Computed values

We ran DFT-LDA on Mg3Au2In [P4/mmm] and found that its atomic volume is 18 A^3/atom.
Measurements on SiSe2 (Ibam) find a volume of 28.28 Å³/atom (diffraction). When silicon(IV) selenide (SiSe2) [P4_2/mnm, no. 136] is calculated with rev-vdW-DF2, the atomic volume is 22 A^3/atom.
As measured, unstrained TiIr (phase not stated) has a band gap of 0 eV (a metal, no gap). When TiIr [Cmcm, no. 63] (in the unit cell of VIr) is calculated with r2SCAN+SOC, the calculated energy band gap is 0.0 eV.
We ran MN12-SX on YLi5F8 [I-4m2] and found that its calculated minimum vertical band gap is 9.937 eV.